As measured, ScVO4 (I41/amd) has an optical gap of 3.49 eV (77 K, lowest band of the luminescence excitation spectrum). Calculations on zircon-type scandium vanadate with HSE06 hybrid DFT yield a calculated band gap E$_g$ of 4.23 eV.
With HSE12s, we obtain for a (1 0 0)-oriented tetragonal NTaW surface (P4/nmm) (slab thickness = 6.1 Å) a calculated band gap E$_g$ of 0.00 eV.
With HSE06+D3(BJ), we obtain for a 2D sheet of monoclinic S$_4$SnTa (C2/m) (N = 5 layers) a calculated band gap E$_g$ of 0.00 eV.
With HSE06 hybrid DFT, we obtain for a (11-20)-oriented rhombohedral AuGaS$_2$ surface (R-3m) (slab thickness = 3.6 Å) a calculated band gap E$_g$ of 3.42 eV.
With HSE06 hybrid DFT, we obtain for trigonal AsCaMg$_2$Sb (P3m1) a calculated band gap E$_g$ of 1.58 eV.
With DFT (PBEsol), we obtain for hexagonal InNiY (P-62m) a calculated band gap E$_g$ of 0.00 eV.
Calculations on a (0 0 1)-oriented tetragonal Ca$_4$In$_2$O surface (I4$_1$/amd) (slab thickness = 6.8 Å) with DFT-LDA yield a calculated band gap E$_g$ of 0.00 eV.
Calculations on hexagonal Al$_3$Cu$_2$NiZr$_3$ (P-62m) with BEEF-vdW yield a calculated band gap E$_g$ of 0.00 eV.
With DFT (PBEsol), we obtain for a thin film exposing the (001) face of CoIr$_3$Ru (thickness ≈ 10 Å, indices referred to the ordered cell, Ni substituted for the outermost Ir) a calculated band gap E$_g$ of 0.00 eV.
With mBEEF, we obtain for a (1 1 0)-oriented monoclinic Cu$_2$S$_3$Zr surface (C2/m) (slab thickness = 10.9 Å) a calculated band gap E$_g$ of 1.07 eV.
With r2SCAN meta-GGA, we obtain for tetragonal SbTeY$_2$ (P4/mmm) a calculated band gap E$_g$ of 0.00 eV.
With HSE06 hybrid DFT, we obtain for a (1 0 0)-oriented tetragonal Cs$_4$O$_4$Ru surface (I4/m) (slab thickness = 4.3 Å) (remark: not the ground state) a calculated band gap E$_g$ of 1.37 eV.
With HSE06 hybrid DFT, we obtain for hexagonal Be$_2$Hf (P6/mmm) a calculated band gap E$_g$ of 0.00 eV.
Calculations on a (11-20)-oriented hexagonal AsIrZr surface (P-6m2) (slab thickness = 10.8 Å) with rMS-RPBEl yield a calculated band gap E$_g$ of 0.00 eV.
With r²SCAN+SOC, we obtain for a (11-20)-oriented rhombohedral CHf$_2$Sn surface (R3m) (slab thickness = 9.9 Å) a calculated band gap E$_g$ of 0.00 eV.
Calculations on Y4Co3NiSn2 (Cm) with HSE06 hybrid DFT yield a calculated band gap E$_g$ of 0.00 eV.
Calculations on a (1 0 0)-oriented tetragonal HfNb$_2$Sn$_2$Zr surface (I4mm) (slab thickness = 6.0 Å) with HSE06 hybrid DFT yield a calculated band gap E$_g$ of 0.00 eV.
With HSE03, we obtain for InRhO3 (Pnma) a calculated band gap E$_g$ of 1.97 eV.
With HSE06 hybrid DFT, we obtain for tetragonal AuNi (P4/nmm) a calculated band gap E$_g$ of 0.00 eV.
With HSE06 hybrid DFT, we obtain for a (0 1 0)-oriented orthorhombic Ge$_3$NiPt$_5$ surface (Amm2) (slab thickness = 11.5 Å) a calculated band gap E$_g$ of 0.00 eV.
Calculations on a (1 1 0)-oriented monoclinic AgAsO$_3$ surface (C2/m) (slab thickness = 8.2 Å) with HSE06 hybrid DFT yield a calculated band gap E$_g$ of 2.94 eV.
With WC, we obtain for monoclinic Cu$_3$Fe$_2$Ni$_3$Pt$_2$ (Pm) a calculated band gap E$_g$ of 0.00 eV.
Calculations on a (11-20)-oriented rhombohedral AsCuSSi surface (R3m) (slab thickness = 9.4 Å) with HISS yield a calculated band gap E$_g$ of 1.24 eV.
With r²SCAN+D3(BJ), we obtain for a sheet of LiScI4 (C2/m) (1 layer) a calculated band gap E$_g$ of 1.89 eV.
Calculations on a (1 0 0)-oriented tetragonal Al$_3$CoRu$_2$ surface (P4/nmm) (slab thickness = 6.2 Å) with HISS yield a calculated band gap E$_g$ of 0.00 eV.
Calculations on CaRhSn2 (P21/m) with HSE06 hybrid DFT yield a calculated band gap E$_g$ of 0.00 eV.
With WC, we obtain for a (1 1 0)-oriented monoclinic Ca$_2$Ga$_6$Zn surface (C2/m) (slab thickness = 5.0 Å) a calculated band gap E$_g$ of 0.00 eV.
Calculations on the (0001) surface of Ta5W2 (R-3m) (19.5 Å film) with HSE06 hybrid DFT yield a calculated band gap E$_g$ of 0.00 eV.
Calculations on the (11-20) surface of RbCoBiCl6 (P312) (13.4 Å film) with HSE06 hybrid DFT yield a calculated band gap E$_g$ of 4.01 eV.
Calculations on a 2D sheet of monoclinic Cl$_6$MgMn$_2$ (C2/m) (1 monolayer) with r2SCAN meta-GGA (remark: not the ground state) yield a calculated band gap E$_g$ of 3.04 eV.
With optB88-vdW, we obtain for hexagonal BaInPd (P-62m) a calculated band gap E$_g$ of 0.00 eV.
Calculations on monoclinic GeS$_2$Sc$_4$Sn (P2/m) with HSE12 yield a calculated band gap E$_g$ of 0.00 eV.